* ordered Cd$_{0.5}$Zn$_{0.5}$Sn$_{0.5}$Ge$_{0.5}$O$_3$ in R3: DFT (PBEsol) (remark: doubtful: it relaxed to a cell whose proportions differ from the given one's by over 8%) hole effective mass m$_h$* harmonically averaged over directions 2.254 m0, E$_{mix}$ (ref. CdZnSn$_2$O$_6$ and CdZnGe$_2$O$_6$, both R3) 4.923 meV atom⁻¹
* ordered AlP$_{0.5}$Sb$_{0.5}$ in R3m, neutral Sb$_{\mathrm{Al}}$ defect (next to 3 P and 1 Sb), 28-atom supercell, referenced to the pure elements: r2SCAN meta-GGA (remark: doubtful: it includes the strain energy of another functional's geometry) E$_f$ 1.9 eV
* Nb$_3$Si$_8$W in Immm, neutral V$_{\mathrm{Nb}}$ defect (site 1 of 2), 36-atom supercell, referenced to the pure elements: DFT (PBE) E$_f$ 4.4 eV
* InAl2P3 in Imm2, (010) surface, 17.8 Å film: r2SCAN meta-GGA EA 4.5 eV
* hafnium germanate (HfGeO$_4$) in P2/c: DFT (PBE) CBM effective mass 0.53 m0
* B2 AlPd in Pm-3m, neutral Pd-on-Al antisite, 32-atom cell: AM05 DOS near E$_F$ (about ±0.4 eV) 0.322 states/eV per atom
* Ni2Pt4Si3 in Amm2: DFT-LDA (remark: doubtful: it includes the strain energy of another functional's geometry) E$_{mix}$ (ref. Pt$_2$Si and Ni$_2$Si, both P$\bar{6}$2m) 36.81 meV atom⁻¹
* (110)-oriented zinc-blende gallium(III) phosphide surface, thickness t = 9.6 Å: PBE0@PBE theoretical lowest direct band-gap energy E$_{dir}$ 3.043 eV [observed: bulk GaP (zincblende, F-43m): smallest direct gap 2.78 eV (300 K, at zone centre)]
* (11$\bar{2}$0)-oriented AgGaSeTe surface in P3m1, thickness t = 5.8 Å: DFT (PBEsol) ionization energy 5.3 eV
* C15 Laves phase BaPd$_2$ in Fd$\bar{3}$m, neutral O$_{\mathrm{i}}$ defect, 24-site supercell, μ_Ba at the Ba-rich limit: MACE-MPA-0 (machine-learned potential) E$_f$ -1.4 eV
* zinc diiodide (ZnI$_2$), nanosheet: DFT (PBEsol) ionization energy 6.0 eV
* AgCuNi$_4$Te$_8$ in F$\bar{4}$3m: DFT (PBEsol) DOS near E$_F$ (about ±0.4 eV) 0.626 states/eV per atom, E$_{mix}$ (ref. Ni$_2$AgTe$_4$ and Ni$_2$CuTe$_4$, both Fd$\bar{3}$m) 5.597 meV atom⁻¹
* ordered Hf$_{0.5}$Ti$_{0.5}$Si$_2$ in F222, neutral V$_{\mathrm{Hf}}$ defect, 36-atom supercell, referenced to the pure elements: r2SCAN meta-GGA (remark: doubtful: it includes the strain energy of another functional's geometry) E$_f$ 4.1 eV
* ordered Ge$_{0.4}$Si$_{0.6}$ in C2/m, B$_{\mathrm{Si}}$ defect (site 2 of 3), B doping level: 5.56%: AM05 (remark: doubtful: the k-points may have missed a band edge, or a crossing of bands) theoretical largest gap near E$_F$ 0.448 eV, theoretical gap between the highest occupied and lowest unoccupied levels 0.000 eV
* B$_2$Ga$_4$P$_5$Sb in P3m1, neutral P$_{\mathrm{B}}$ defect (site 2 of 2), 36-atom supercell, referenced to the pure elements: PET-OMAD-S (machine-learned potential) E$_f$ 0.5 eV
* CsKB6H6 in F-43m: SCAN CBM effective mass 0.85 m0
* ordered Bi$_2$Se$_{0.5}$S$_{2.5}$ in Pm, nanosheet, 1 ML: HSE06@PBE (remark: doubtful) EA 4.9 eV
* (100)-oriented Ga$_3$Ta$_2$ surface in P4/m, thickness t = 22.1 Å: DFT (PBEsol) surface energy γ 2.0 J/m^2
* GaIn$_2$SSe$_2$ in Cm, nanosheet, 2-layer: SevenNet-l3i5+D3(BJ) (machine-learned potential) cleavage energy E$_{cl}$ 0.3 J/m^2
* MnCoS2 in R-3m, (11-20) surface, 5.3 Å film: DFT (PBE) surface energy γ 0.6 J/m^2
* diamond cubic silicon in Fd$\bar{3}$m, B$_{\mathrm{Si}}$ defect, 1 of 54 replaced: DFT (PBE) substitution energy 0.9 eV
* PtSiZr in Pnma: DFT (PBE) a-axis length 6.647 angstrom, length of lattice vector b 3.921 angstrom, c 7.604 angstrom, theoretical density 10.54 g/cm^3, average distance from each atom to its closest neighbor 2.586 angstrom, separation of the closest pair of atoms 2.492 angstrom [observed: a = 6.597, b = 3.902, c = 7.539 Å (quoted from experiment, on the paper's own axes)]
* ordered Si$_{0.5}$Sn$_{0.5}$ in P1, neutral V$_{\mathrm{Sn}}$ defect (site 1 of 6), 24-site supercell, μ_Si at the Si-rich limit: DFT (PBEsol) (remark: doubtful) E$_f$ 1.6 eV
* GeHgSb$_2$ in R3m: DFT (PBEsol) E$_{form}$ 0.2 eV atom⁻¹
* BiLa$_2$ in I4/mmm: RPBE DOS near E$_F$ (about ±0.4 eV) 1.220 states/eV per atom
* zinc-blende SiGe in F-43m, (110) surface, 4.0 Å film, hydrogen-capped: DFT (PBEsol) (remark: doubtful: it includes the strain energy of another functional's geometry) surface energy referenced to the bulk and molecular H$_2$ 0.259 J/m^2
* chromium tetraboride (CrB$_4$) in Immm, (110) face, thickness t = 4.9 Å: DFT-LDA vacuum work function 5.4 eV
* Ge$_2$PdPt in Pmn2$_1$: DFT (PBE) (remark: doubtful: it includes the strain energy of another functional's geometry) E$_{form}$ -0.4 eV atom⁻¹
* AsNa$_6$PS$_4$Se$_4$ in P1: revTPSS (remark: doubtful: it includes the strain energy of another functional's geometry) E$_{mix}$ (ref. Na$_3$PS$_2$Se$_2$ and Na$_3$AsS$_2$Se$_2$, both P21) 1.033 meV atom⁻¹
* ordered In$_{0.5}$GaAl$_{0.5}$O$_3$ in R3, Sn$_{\mathrm{In}}$ defect, 1 of 4 replaced: PBE+D3(BJ) (remark: doubtful: it includes the strain energy of another functional's geometry) substitution energy 1.6 eV
* AsGa$_3$PSb in Cm: DFT (PBEsol) avg. distance from Sb to its 4 NNs 2.609 angstrom, avg. distance from P to its 4 NNs 2.385 angstrom
* ordered Ta$_{0.5}$Nb$_{0.5}$C in P$\bar{3}$m1, Sb$_{\mathrm{Nb}}$ defect, Sb doping level: 12.5%: r2SCAN meta-GGA DOS near E$_F$ (about ±0.4 eV) 0.327 states/eV per atom